Calculated properties

r2SCAN gives ZnTe (zinc telluride) (space group R3m, rhombohedral) a lowest ω_opt(Γ) (< 0 if imaginary) of 35.62 cm^-1, an average high-frequency dielectric constant of 7.749 and a static refractive index n(0) averaged over directions of 2.784. Experiment gives ZnTe (F-43m) a refractive index of 2.719 (at 2000 nm, 293 K, recommended fit to published measurements). Experiment gives ZnTe (zincblende, F-43m) an electronic permittivity of 7.3.
PBEsol predicts that Ag2In2STe3 (space group C2) (at 1.5 GPa) has a lowest ω_opt(Γ) (< 0 if imaginary) of 22.75 cm^-1.
PBEsol+SOC gives ordered Mg₀.₇₅Cd₀.₂₅Te (space group P4̄m2, tetragonal) a lowest ω_opt(Γ) (< 0 if imaginary) of 34.65 cm^-1.
r2SCAN predicts that K₂TlInCl₈ (space group I4̄, tetragonal) (under an applied pressure of 2 GPa) has a lowest ω_opt(Γ) (< 0 if imaginary) of 38.74 cm^-1, an average high-frequency dielectric constant of 2.956, a static refractive index n(0) averaged over directions of 1.719 and a refractive index difference ne − no of -0.012.
r2SCAN predicts that HfMoSi₄C₆ (space group Pmm2, orthorhombic) has a lowest ω_opt(Γ) (< 0 if imaginary) of 65.49 cm^-1.
PBEsol gives HfAu₂Ga (space group P4/mmm, tetragonal) a lowest ω_opt(Γ) (< 0 if imaginary) of 48.72 cm^-1.
PET-OMat-S (machine-learned potential) predicts that CsTaN₂ (space group Fd3̄m, cubic) (in the CsVN₂ lattice) has a lowest ω_opt(Γ) (< 0 if imaginary) of -319.7 cm^-1.
HSE06 gives NbNi₃ (space group Pmmn, orthorhombic) a lowest ω_opt(Γ) (< 0 if imaginary) of 137.4 cm^-1.
r2SCAN predicts that BaAu₂GaGe (space group I4̄m2, tetragonal) ((110) in-plane biaxial strain of -2.25%) has a lowest ω_opt(Γ) (< 0 if imaginary) of 55.30 cm^-1.
PET-MAD-S 1.6 (machine-learned potential) predicts that zinc-blende ZnS (space group F-43m) (+1.6% biaxial strain in the (110) plane, other dimensions held) has a lowest ω_opt(Γ) (< 0 if imaginary) of 260.4 cm^-1.
r2SCAN predicts that MgCdZnS₃ (space group R3m, rhombohedral) (+1% strain applied along the [112̄0] axis) has a lowest ω_opt(Γ) (< 0 if imaginary) of 44.88 cm^-1, an average high-frequency dielectric constant of 4.816 and a static refractive index n(0) averaged over directions of 2.195.
r2SCAN predicts that VRh (space group Cmmm, orthorhombic) (ε_biax = +4.5% in the (100) plane, all other strains zero) has a lowest ω_opt(Γ) (< 0 if imaginary) of 119.0 cm^-1.
HSE12 predicts that PdAgZnIn (space group F4̄3m, cubic) has a lowest ω_opt(Γ) (< 0 if imaginary) of 99.25 cm^-1.
r2SCAN gives CaMnSi2O6 (space group R-3) (-3% uniaxial strain along [11-20], other dimensions held) a lowest ω_opt(Γ) (< 0 if imaginary) of 127.7 cm^-1.
r2SCAN predicts that NbNi (space group P4/mmm) has a lowest ω_opt(Γ) (< 0 if imaginary) of 183.9 cm^-1.
SevenNet-0 (machine-learned potential) predicts that AlGa₃N₃P (space group Cm, monoclinic) has a lowest ω_opt(Γ) (< 0 if imaginary) of 89.76 cm^-1.
AM05 gives LiYPtSi (space group F4̄3m, cubic) a lowest ω_opt(Γ) (< 0 if imaginary) of 152.2 cm^-1.
r2SCAN predicts that MgC2 (space group P42/mnm) (-0.8% biaxial strain in the (110) plane) has a lowest ω_opt(Γ) (< 0 if imaginary) of -119.7 cm^-1, an average high-frequency dielectric constant of 3.933 and a static refractive index n(0) averaged over directions of 1.983.
HSE06 gives CrAg3S4 (space group P-43m) (remark: doubtful) a lowest ω_opt(Γ) (< 0 if imaginary) of 24.53 cm^-1.
GFN1-xTB (tight binding) predicts that Ag₇Sn (space group Fm3̄m, cubic) ((111) in-plane biaxial strain of +1.5%) has a lowest ω_opt(Γ) (< 0 if imaginary) of 62.19 cm^-1.
PBEsol predicts that Bi₃O₄Cl (space group P4/mmm, tetragonal) has a lowest ω_opt(Γ) (< 0 if imaginary) of 53.52 cm^-1, an average high-frequency dielectric constant of 6.457 and a static refractive index n(0) averaged over directions of 2.541.
PBEsol predicts that Mn₅Fe (space group P6̄2m, hexagonal) ([112̄0], [11̄00] shear strain component = +1.12%) has a lowest ω_opt(Γ) (< 0 if imaginary) of 134.2 cm^-1.
PBE0 predicts that HgSiF₆ (mercury(II) hexafluorosilicate) (space group R3̄, rhombohedral) has a lowest ω_opt(Γ) (< 0 if imaginary) of 91.19 cm^-1.
r2SCAN predicts that K₂Tl₃InBr₆ (space group C2, monoclinic) ((001) in-plane biaxial strain of +1%) has a lowest ω_opt(Γ) (< 0 if imaginary) of 16.41 cm^-1, an average high-frequency dielectric constant of 3.865 and a static refractive index n(0) averaged over directions of 1.966.
r2SCAN predicts that In₂Ga₂As₃Sb (space group P3m1, trigonal) ((0001) in-plane biaxial strain of -1%) has a lowest ω_opt(Γ) (< 0 if imaginary) of 30.02 cm^-1.
r2SCAN gives CsMgZnBO₃Br₂ (space group R3, rhombohedral) a lowest ω_opt(Γ) (< 0 if imaginary) of 30.65 cm^-1, an average high-frequency dielectric constant of 2.446, a static refractive index n(0) averaged over directions of 1.564 and a refractive index difference ne − no of 0.025.
PBEsol gives In3Al2AsSb4 (space group R3m) (-0.5% biaxial strain in the (0001) plane) a lowest ω_opt(Γ) (< 0 if imaginary) of 26.86 cm^-1.
HSE06 gives Zn₂Sc₆O (space group Fm3̄m, cubic) a lowest ω_opt(Γ) (< 0 if imaginary) of -64.45 cm^-1.
MACE-MPA-0 (machine-learned potential) gives W₂NiPt (space group Pmmm, orthorhombic) a lowest ω_opt(Γ) (< 0 if imaginary) of 66.92 cm^-1.
PBEsol predicts that WAs₂ (tungsten diarsenide) (space group C2/m, monoclinic) (ε_biax = +1% in the (001) plane, all other strains zero) has a lowest ω_opt(Γ) (< 0 if imaginary) of 114.7 cm^-1.
PBEsol gives ZnSiN₂ (zinc silicon nitride) (space group R3m, rhombohedral) a lowest ω_opt(Γ) (< 0 if imaginary) of 163.5 cm^-1.
PBEsol predicts that ScPt₂Zn₃ (space group P6/mmm, hexagonal) has a lowest ω_opt(Γ) (< 0 if imaginary) of 33.09 cm^-1, a phonon-limited in-plane resistivity ρab at 300 K of 23.81 uOhm cm, a phonon contribution to the c-axis resistivity at 300 K of 8.280 uOhm cm, an electron-phonon coupling constant λ of 0.511 and an electron mean free path at 300 K of 7.212 nm.